Simulation summary

orthorhombic hafnium silicate (HfSiO4) (space group Cmmm, orthorhombic)
functional: SCAN
hole effective mass (harmonic mean over directions): 1.717 m0

cubic BaTiO3 (space group Pm-3m)
functional: AM05
remark: doubtful
hole effective mass (harmonic mean over directions): 1.099 m0

rhombohedral PbSi3CGe3 (space group R3m, rhombohedral)
functional: PET-OMat-S (machine-learned potential)
C44: 31.95 GPa
ν_H: 0.323
polycrystalline P-wave velocity: 4.628 km s⁻¹
isotropic aggregate V_S: 2.367 km s⁻¹
θ_D from the mean sound velocity: 287.9 K

tetragonal SnSb2S2Te2 (space group I-4m2, tetragonal)
functional: AM05
ΔE_f: -0.07 eV/atom

monoclinic Li2MnF5 (space group C2/c, monoclinic), uniaxially strained by -1% along [010]
functional: PBEsol
remark: not the ground state
mean atomic volume: 10.5 Å³/atom
expt.: unstrained Li2MnF5 (C2/c): volume = 10.62 Å³/atom (diffraction)

trigonal PbMoCSn (space group P3m1, trigonal)
functional: LDA
electronic DOS in a window of about ±0.4 eV centered on the Fermi energy: 0.756 states/eV per atom

hexagonal Li6CTe (space group P-6m2, hexagonal)
functional: SCAN
mean atomic volume: 15.4 Å³/atom

orthorhombic Sr2ScTaO6 (space group Pmm2, orthorhombic)
functional: PBE
lowest optical phonon frequency at Γ (imaginary shown as negative): -48.00 cm^-1
direction-averaged optical dielectric constant: 4.736
direction-averaged n(0): 2.176

Si2C3 (space group I-4m2), -1.2% uniaxial strain along [001]
functional: LAK
mean atomic volume: 9.4 Å³/atom

sinoite (disilicon dinitride oxide), under +1.5% shear between [001] and [100]
functional: HSE06@PBE
calculated electronic band gap: 6.39 eV

monoclinic PdPtSi2 (space group P21/m, monoclinic), ε = -1.5% along [010], all other strain components zero
functional: PET-OMat-S (machine-learned potential)
strain energy E_s: 2.311 meV atom⁻¹
longitudinal stress in uniaxial tension (+) or compression (−): -3.261 GPa

tetragonal BaSrTi2Se6 (space group P4/mmm, tetragonal), under 8 GPa
functional: PBE
remark: doubtful
electronic DOS in a window of about ±0.2 eV centered on the Fermi energy: 0.293 states/eV per atom

1T-PtSe2 (space group P-3m1), +0.8% biaxial strain in the (0001) plane
functional: optB88-vdW
remark: doubtful: it relaxed to a cell whose proportions differ from the given one's by over 8%
lowest optical phonon frequency at Γ (imaginary shown as negative): 159.1 cm^-1

CsCl-type AuZn, -3.6% (001) biaxial strain, out-of-plane dimension fixed
functional: SevenNet-0 (machine-learned potential)
remark: without LO-TO splitting
top zone-centre optical mode: 140 cm^-1

BiSbSe3, 2D form
functional: HSE06
conduction band minimum below the vacuum level: 4.77 eV

hafnium disulfide (HfS2), 2D form
functional: r2SCAN
lowest optical phonon frequency at Γ (imaginary shown as negative): 155.3 cm^-1

orthorhombic lanthanum chromite (LaCrO3) (space group Pnma, orthorhombic), antiferromagnetic order between adjacent (001) planes
functional: PBE+U
highest spin magnetic moment among all atomic sites: 2.735 μB
expt.: LaCrO3 (Pnma): ordered moment = 2.8 μB (powder, for Cr, neutron diffraction)

Cd2Hg2SeSTe2 (space group Pmm2)
functional: PET-MAD-S 1.6 (machine-learned potential)
mean atomic volume: 31.3 Å³/atom

rhombohedral SrMgS2 (space group R-3m, rhombohedral)
functional: PET-MAD-S 1.6 (machine-learned potential)
bulk modulus B: 63 GPa

YH2F (space group P4/mmm)
functional: PBE
calculated electronic band gap: 2.56 eV

VFeSb (space group F-43m)
functional: r2SCAN
⟨d_NN⟩ (V site, 4-fold coordination): 2.491 angstrom

rhombohedral Ag2MnV3O8 (space group R3m, rhombohedral)
functional: HSE06
remark: not the ground state
net magnetic moment μ: 0.57 Bohr magnetons per atom

Pt2Mo-type VNi2 (space group Immm, orthorhombic), biaxial ε_∥ = -1%, (100) plane
functional: MEAM (force field)
remark: doubtful: it relaxed to a cell whose proportions differ from the given one's by over 8%
mean atomic volume: 12.0 Å³/atom
expt.: unstrained VNi2 (Immm): volume = 11.57 Å³/atom (diffraction)

monoclinic magnesium hafnate (MgHfO3) (space group C2/m, monoclinic)
functional: SevenNet-0 (machine-learned potential)
bulk modulus B: 102 GPa

trigonal MoRe (space group P3m1, trigonal), under 16 GPa
functional: PBE
mean atomic volume: 14.7 Å³/atom

trigonal MoReSTe3 (space group P3m1, trigonal)
functional: LDA
remark: doubtful: it includes the strain energy of another functional's geometry
ΔE_f: -0.18 eV/atom

RbCl (space group Pm-3m)
functional: PBE
cell parameter a: 4.000 angstrom
density ρ: 3.137 g/cc
average nearest-neighbor distance: 3.464 angstrom
d_min(Cl–first shell): 3.464 angstrom
largest Cl–ligand distance in the first coordination shell: 3.464 angstrom
expt.: RbCl (cubic, Fm-3m): density = 2.76 g/cm³ (298 K)

HfZrSe4, 2D form, biaxially strained in plane by +3%
functional: optB88-vdW
conduction band minimum below the vacuum level: 5.27 eV

tetragonal ZrHfO4 (space group P-4m2, tetragonal)
functional: PBEsol
electron effective mass m*: 0.80 m0

trigonal PbGe7 (space group P3m1, trigonal)
functional: PBEsol
mean atomic volume: 24.8 Å³/atom

trigonal InGaAlP3 (space group P3m1, trigonal)
functional: PBE0
calculated electronic band gap: 2.71 eV

indium phosphide (InP)
functional: PBE
mean atomic volume: 26.4 Å³/atom
expt.: volume = 25.41 Å³/atom (diffraction)